Formula & Space group & System & Theory & Remark & Result & lab value \\
\hline
AlVSe$_4$ & P2/m, monoclinic & - & optB88-vdW & - & DOS within ~0.2 eV of E$_F$ 0.480 states/eV per atom; degree of spin polarisation around E$_F$ 42.11 %; maximum local spin moment 0.567 Bohr magnetons & - \\
Si$_5$GeSn$_4$ & R3m, rhombohedral & +0.5% biaxial strain parallel to (10$\bar{1}$0) & LAK & - & calculated direct band gap 0.214 eV & - \\
rhombohedral KNbO$_3$ & - & -4.5% biaxial strain parallel to (11$\bar{2}$0) & DFT (PBEsol) & - & strain energy 52.21 meV/atom; average in-plane normal stress (+ tensile, − compressive) -16.25 GPa & - \\
NaAgI$_6$ & P$\bar{1}$, triclinic & +1.5% biaxial strain parallel to (001) & DFT (PBEsol) & - & m$_h$* (harmonic average over directions) 0.249 m_e; strain energy 0.698 meV/atom; average in-plane normal stress (+ tensile, − compressive) 0.190 GPa & - \\
Nb$_2$SnTe$_6$ & C2/m, monoclinic & - & hybrid DFT (HSE06) & doubtful: it includes the strain energy of another functional's geometry & ΔE$_f$ -0.4 eV atom⁻¹ & - \\
Zr$_3$PtS$_6$Se$_2$ & P3m1, trigonal & - & SCAN0 & - & calculated energy gap 1.9 eV & - \\
LiMgPtPb & F$\bar{4}$3m, cubic & - & DFT (r2SCAN) & - & bulk modulus K 81 GPa & - \\
NbCuCo & P63/mmc & - & SevenNet-l3i5 (machine-learned potential) & doubtful: it relaxed to a cell whose proportions differ from the given one's by over 8% & ΔE$_f$ 0.0 eV atom⁻¹ & - \\
C$_{22}$H$_{12}$S$_2$ & P2$_1$, monoclinic & - & B3PW91 & - & calculated energy gap 2.6 eV & - \\
MnGe & P6/mmm & no spin & WC & - & DOS within ~0.4 eV of E$_F$ 1.495 states/eV per atom & - \\
ScBiO$_4$ & Cmmm, orthorhombic & external pressure of 6 GPa & WC & - & calculated direct band gap 0.573 eV & - \\
KBaAs & F$\bar{4}$3m, cubic & in the unit cell of KBaSb & CAM-B3LYP & - & bulk modulus K 12 GPa & - \\
Ga$_6$N$_3$P$_2$As & Pmm2, orthorhombic & - & DFT (r2SCAN) & - & DOS within ~0.4 eV of E$_F$ 0.057 states/eV per atom & - \\
Cu$_2$SnGeO$_6$ & Pmm2, orthorhombic & - & PBEsol+D3(BJ) & - & DOS within ~0.2 eV of E$_F$ 0.470 states/eV per atom & - \\
W$_4$Cr$_9$ & R$\bar{3}$m, rhombohedral & -0.8% biaxial strain parallel to (0001) & r2SCAN+rVV10 & - & DOS within ~0.4 eV of E$_F$ 1.012 states/eV per atom; strain energy 2.849 meV/atom; average in-plane normal stress (+ tensile, − compressive) -4.451 GPa & - \\
Zr$_5$In$_2$Cd & I4/mmm, tetragonal & - & DFT (r2SCAN) & - & ΔE$_f$ -0.3 eV atom⁻¹ & - \\
FePt & Pm$\bar{3}$m, cubic & - & PET-OMat-S (machine-learned potential) & not the ground state & ΔE$_f$ -0.1 eV atom⁻¹ & FePt (P4/mmm): formation enthalpy -46 kJ/mol (high-temperature direct synthesis calorimetry) \\
Ta$_8$SeS$_3$ & I4mm, tetragonal & external pressure of 6 GPa & DFT-LDA & - & mean atomic volume 16 Å³ per atom & - \\
InSc2BSb4 & P-4m2 & - & DFT (r2SCAN) & - & mass per unit volume 4.744 g/cm^3; average nearest-neighbor distance ⟨d$_{NN}$⟩ 2.671 Å; unit-cell edge length a 4.245 Å; unit-cell parameter c 13.65 Å; Sc-site bond length averaged over the 4 nearest neighbours 2.843 Å & - \\
C$_5$H$_4$N$_2$O$_3$S$_2$ & P$\bar{1}$, triclinic & external pressure of 2 GPa & r2SCAN+D3(BJ) & doubtful: the cell isn't fully relaxed & mean atomic volume 10 Å³ per atom & C5H4N2O3S2 (P-1) at ambient pressure: volume 11.38 Å³/atom (293 K, diffraction) \\
GaAl$_4$P$_4$As & R3m, rhombohedral & - & hybrid DFT (HSE06) & - & calculated direct band gap 2.762 eV & - \\
HfWO$_5$ & C2/m, monoclinic & ε_[001] = +0.5%, uniaxial & DFT (PBEsol) & - & mean atomic volume 14 Å³ per atom & - \\
V$_4$WC$_4$N & R$\bar{3}$m, rhombohedral & - & PET-MAD-S 1.6 (machine-learned potential) & - & elastic modulus C$_{44}$ 186.1 GPa; ν$_H$ 0.246; longitudinal wave velocity of the polycrystalline aggregate 7.848 km s⁻¹; transverse sound velocity v$_t$ of the polycrystalline aggregate 4.556 km s⁻¹; Debye temperature from elastic constants 718.3 K & - \\
rutile GeO2 & P42/mnm & -0.5% uniaxial strain along [100] & DFT (PBEsol) & - & unit-cell parameter c 2.889 Å; mass per unit volume 6.155 g/cm^3; average nearest-neighbor distance ⟨d$_{NN}$⟩ 1.886 Å; minimum distance from O to its nearest neighbors 1.886 Å; distance from O to its farthest first-shell neighbor 1.914 Å; average strain perpendicular to the loading direction 0.162 % & unstrained GeO2 (C4 (rutile) type, P42/mnm): a = 4.4, c = 2.87 Å; unstrained GeO2 (tetragonal, P42/mnm): density 6.239 g/cm³ (298 K) \\
C$_8$H$_{18}$N$_2$Te$_4$ & C2/m, monoclinic & external pressure of 1 GPa & r2SCAN+D3(BJ) & - & m$_h$* (harmonic average over directions) 3.201 m_e & - \\
ZrTa$_2$Se$_4$Te$_2$ & P3m1, trigonal & - & hybrid DFT (HSE06) & - & DOS within ~0.2 eV of E$_F$ 0.418 states/eV per atom & - \\
EuMg5 & P6/mmm & - & HSE12s & - & DOS within ~0.2 eV of E$_F$ 0.545 states/eV per atom; degree of spin polarisation around E$_F$ -4.07 %; maximum local spin moment 7.074 Bohr magnetons & - \\
Np & Im$\bar{3}$m, cubic & - & LDA+SOC & - & DOS within ~0.2 eV of E$_F$ 3.491 states/eV per atom; average Fermi velocity 2.523 10⁵ m/s & - \\
CoAl6Ge2 & P-6 & - & hybrid DFT (HSE06) & - & calculated energy gap 0.0 eV & - \\
C$_{12}$H$_{10}$Br$_2$ZnN$_2$O$_4$ & P$\bar{1}$, triclinic & - & rVV10 & without LO-TO splitting & highest-frequency Γ mode without LO–TO splitting 3125 cm⁻¹ & - \\
Nb$_3$Sb$_2$ & R$\bar{3}$m, rhombohedral & external pressure of 1 GPa & DFT (r2SCAN) & - & relative volume variation -0.758 % & - \\
Ni$_8$PdAuSn$_2$ & P$\bar{1}$, triclinic & external pressure of 5 GPa & SOGGA & - & DOS within ~0.4 eV of E$_F$ 1.242 states/eV per atom & - \\